First-principles data

[DFT (PBEsol)] tetragonal CrCoAs (P4/nmm): calculated band gap = 0.0 eV
[PET-OMat-S (machine-learned potential)] full-Heusler FeCo2In, under biaxial strain of +1.5% in the (001) plane: volume = 13 Å³/atom [measured: unstrained FeCo2In (Fm-3m): volume = 11.67 Å³/atom (diffraction)]
[DFT (PBE)] CdAl2O4 (I-4), at 4 GPa: electron effective mass = 0.37 m_e
[SevenNet-0 (machine-learned potential)] stannite Ag2ZnGeS4: bulk modulus = 53 GPa